Calculated properties

GGA-PBE run on tetragonal AlNbO4 in I4_1/a finished: calculated smallest direct gap = 3.049 eV
revPBE+D3 run on cubic Cu2O in Pn-3m, biaxial ε∥ = +2.4%, (111) plane finished: calculated smallest direct gap = 0.409 eV [observed: unstrained Cu2O (Pn-3m): band gap = 2.0 eV (0 K)]
GLLB-SC run on monoclinic Cs2LiGaH4F2 in C2/m, [001] axis strained uniaxially by +2% finished: calculated smallest direct gap = 5.244 eV
HSE run on Si finished: calculated smallest direct gap = 3.344 eV [observed: smallest direct gap = 3.35 eV (298 K, unstrained, E0' transition at zone centre)]
revPBE+D3(BJ) run on rock-salt LiCl in Fm-3m, pressurized to 3 GPa finished: calculated smallest direct gap = 7.371 eV [observed: LiCl (rock-salt, Fm-3m) at ambient pressure: band gap = 9.5 eV (approximate)]
mBJ run on Sn3SiO8 in R-3, +3% uniaxial strain along [11-20], other dimensions held finished: calculated smallest direct gap = 2.343 eV
HSE06@PBE run on tetragonal InGa2AlAs4 in P-4m2, [100] axis strained uniaxially by -2.4% finished: calculated smallest direct gap = 1.093 eV
HSE06@PBE run on Si2N2O in Cmc21, +2% uniaxial strain along [100], other dimensions held finished: calculated smallest direct gap = 6.160 eV
HSE run on trigonal YScO3 in P3m1, fixed LaScO3 cell finished: calculated smallest direct gap = 5.247 eV
HSE06+D3(BJ) run on tetragonal Li4SrSe2F2 in P4/mmm finished: calculated smallest direct gap = 2.461 eV
GGA-PBE run on triclinic GaInSiGeO7 in P1 finished: calculated smallest direct gap = 2.608 eV
HSEsol run on rhombohedral GeS in R3m finished: calculated smallest direct gap = 0.642 eV [observed: GeS (Pnma): smallest direct gap = 1.59 eV (single crystal, 295 K, photoreflectance)]